Crystal, Space group, System, Theory, Remark, Result, measured
Li2BaSnO4, I-42m, on the lattice of Li2BaGeO4, DFT (LDA), -, computed energy band gap 2.69 eV, -
ZrNb3N4, Pm-3m, -, RPA@r²SCAN, doubtful: the cell and its end members may not have kept one structure, mixing enthalpy with respect to Fm-3m ZrN and Fm-3m NbN 1.666 meV/atom, -
Zr6Al3CN2, C2/m, -, HSE12s, -, average DOS within approximately ±0.4 eV of the Fermi level 0.294 states/eV per atom, -
SnHg2ZnS4, I-42m, -, PET-OMAD-S (machine-learned potential), without LO-TO splitting, highest-frequency Γ mode without LO–TO splitting 293 cm-1, -
Al7P3As2Sb2, R3m, -, DFT-r2SCAN, without LO-TO splitting, highest-frequency Γ mode without LO–TO splitting 459 cm-1, -
TiCo2In, Fm-3m, on the lattice of HfCo2In, SevenNet-l3i5 (machine-learned potential), -, lowest zone-centre optic mode frequency (negative when imaginary) 89.59 cm-1, -
BeCd3Se2Te2, Fmm2, -, DFT-HSE06, -, m_e* 0.14 m0, -
MoNiGa, I4mm, -, MACE-MPA-0 (machine-learned potential), -, stiffness matrix element C44 90.31 GPa; isotropic Poisson ratio (VRH) 0.355; longitudinal sound velocity v_l (polycrystalline) 5.262 km s⁻¹; polycrystalline transverse sound velocity 2.495 km s⁻¹; θ_D from elastic constants 351.0 K, -
CsLi2BiBr6, R-3, +1% biaxial strain in the (10-10) plane, SevenNet-0 (machine-learned potential), -, atomic volume 39.0 Å^3/atom, -
HgZrF6, R-3, -, PET-MAD-S 1.6 (machine-learned potential), doubtful: it relaxed to a cell whose proportions differ from the given one's by over 8%, E_f -3.11 eV/atom, -
InAl2As2Bi, P3m1, -, MS2, -, atomic volume 27.4 Å^3/atom, -
AgCu7, Fm-3m, -, DFT-PBEsol, -, lowest zone-centre optic mode frequency (negative when imaginary) 94.08 cm-1; electron-phonon coupling strength λ 0.137; conduction-electron mean free path at 300 K 34.97 nm, -
SrCuO2, Cmcm, -, DFT-r2SCAN, -, lowest zone-centre optic mode frequency (negative when imaginary) 83.57 cm-1, -
Rb2AuBr, R-3m, on the lattice of Rb2AuCl, DD-RSH-CAM, -, computed E_g (direct) 4.449 eV, -
Ag2Tl, Cm, -, PET-OMat-S (machine-learned potential), without LO-TO splitting, highest-frequency Γ mode without LO–TO splitting 144 cm-1, -
SO3, Pnma, -, DFT-r2SCAN, -, atomic volume 11.5 Å^3/atom, SO3 (Pna21): volume = 14.34 Å³/atom (diffraction)
AgSn4, Ccce, -, DFT-r2SCAN, without LO-TO splitting, highest-frequency Γ mode without LO–TO splitting 136 cm-1, -
V6CN2, P-31m, -, DFT-HSE06, -, computed energy band gap 0.00 eV, -
ZnHg2SSe2, Cmc21, -, DFT-r2SCAN, -, atomic volume 25.8 Å^3/atom, -
LiHfNO, Pmmn, on the lattice of LiTiNO, TPSSh, -, computed energy band gap 1.86 eV, -
KRb3Tl2I6, C2, -, DFT-PBEsol, -, atomic volume 44.9 Å^3/atom, -
Ti4Fe, I4/m, at 12 GPa, DFT-r2SCAN, -, computed energy band gap 0.00 eV, -
InAsS4, I-4, -, DFT-PBEsol, -, static k value 10.5, -
WFe3, Pm-3m, -, OFR2, -, total magnetic moment per atom 0.55 μB per atom, -